{"compound": "Pt6Cu2Zn", "space_group": "Fmmm, #69", "method": "DFT-HSE06", "volume [Å³/atom]": 14.3}
{"compound": "Zr2BiO2", "space_group": "I4/mmm, #139", "method": "MACE-MPA-0 (machine-learned potential)", "volume [Å³/atom]": 16.4}
{"compound": "CsBrF6", "space_group": "R-3, #148", "experimental value": "volume = 17.48 Å³/atom (diffraction)", "method": "SevenNet-0 (machine-learned potential)", "volume [Å³/atom]": 18.8}
{"compound": "NbV4Mn5", "space_group": "P4/mmm, #123", "method": "PET-OMat-S (machine-learned potential)", "volume [Å³/atom]": 12.4}
{"compound": "BP", "space_group": "Fmm2, #42", "experimental value": "BP (F-43m): volume = 11.77 Å³/atom (diffraction)", "method": "r²SCAN+rVV10", "volume [Å³/atom]": 16.7}
{"compound": "MgNiO3", "space_group": "Pnma, #62", "method": "DFT-PBEsol", "volume [Å³/atom]": 8.8}
{"compound": "Ti3Ir2Pd", "space_group": "P4/mmm, #123", "method": "PET-OMat-S (machine-learned potential)", "volume [Å³/atom]": 15.3}
{"compound": "Ga4AlPSb4", "space_group": "Imm2, #44", "method": "DFT-r2SCAN", "volume [Å³/atom]": 27.0}
{"compound": "NbPt6Ni2", "space_group": "C2/m", "method": "DFT-PBEsol", "volume [Å³/atom]": 14.2}
{"compound": "LiZnCl3", "space_group": "Cmc21, #36", "method": "r²SCAN+D3(BJ)", "volume [Å³/atom]": 21.3}
{"compound": "Ir4Sb4SeS3", "space_group": "R3, #146", "method": "PET-OMAD-S (machine-learned potential)", "volume [Å³/atom]": 18.6}
{"compound": "AlGa3O4", "space_group": "C2, #5", "method": "DFT-r2SCAN", "volume [Å³/atom]": 13.3}
{"compound": "Zr3Pd4As4", "space_group": "I-42m, #121", "method": "DFT-r2SCAN", "volume [Å³/atom]": 20.3}
{"compound": "Pb2CdSSe2", "space_group": "C2, #5", "method": "WC", "volume [Å³/atom]": 25.8}
{"compound": "Ni2PtAgCu4", "space_group": "Pmm2, #25", "method": "DFT-PBEsol", "volume [Å³/atom]": 12.2}
{"compound": "Sc5In4Ga", "space_group": "P4/mmm, #123", "method": "DFT-PBEsol", "volume [Å³/atom]": 20.9}
{"compound": "In4As3PS8Se8", "space_group": "C2", "method": "DFT-PBEsol", "volume [Å³/atom]": 26.3}
{"compound": "YAgSeTe", "space_group": "C2/m, #12", "method": "DFT-r2SCAN", "volume [Å³/atom]": 27.3}
{"compound": "HfTiGe4", "space_group": "Amm2, #38", "method": "DFT-PBEsol", "volume [Å³/atom]": 16.6}
{"compound": "SnGeTe2", "space_group": "Fdd2, #43", "method": "DFT-r2SCAN", "volume [Å³/atom]": 30.7}
{"compound": "Hf3O", "space_group": "P6322", "method": "MACE-MPA-0 (machine-learned potential)", "volume [Å³/atom]": 17.2}
{"compound": "Co3Ag2PdSb6", "space_group": "R-3", "method": "DFT-r2SCAN", "volume [Å³/atom]": 19.5}
{"compound": "V3GaN", "space_group": "Cmcm", "method": "DFT-r2SCAN", "volume [Å³/atom]": 11.8}
{"compound": "NpAsTe", "space_group": "P4/nmm, #129", "method": "DFT-r2SCAN", "volume [Å³/atom]": 25.8}
{"compound": "NaBC", "space_group": "P63/mmc, #194", "method": "DFT-r2SCAN", "volume [Å³/atom]": 9.5}
{"compound": "Ta2WMo", "space_group": "P4mm, #99", "method": "PET-OMAD-S (machine-learned potential)", "volume [Å³/atom]": 16.5}
{"compound": "YI3", "space_group": "R-3, #148", "experimental value": "volume = 42.23 Å³/atom (293 K, diffraction)", "method": "rev-vdW-DF2", "volume [Å³/atom]": 42.1}
{"compound": "Cs4Pb2Cl4I3Br", "space_group": "Amm2, #38", "method": "DFT-r2SCAN", "volume [Å³/atom]": 43.8}
{"compound": "CoPd3Ni3", "space_group": "Imm2, #44", "method": "EAM (force field)", "volume [Å³/atom]": 12.8}
{"compound": "Mg2Sc2Ag3", "space_group": "R-3m, #166", "method": "DFT-PBEsol", "volume [Å³/atom]": 20.1}
{"compound": "Sb2SSe2", "space_group": "C2/m", "method": "DFT (LDA)", "volume [Å³/atom]": 24.4}
{"compound": "Zr6IrBiSb", "space_group": "P-6, #174", "method": "PET-OMat-S (machine-learned potential)", "volume [Å³/atom]": 22.4}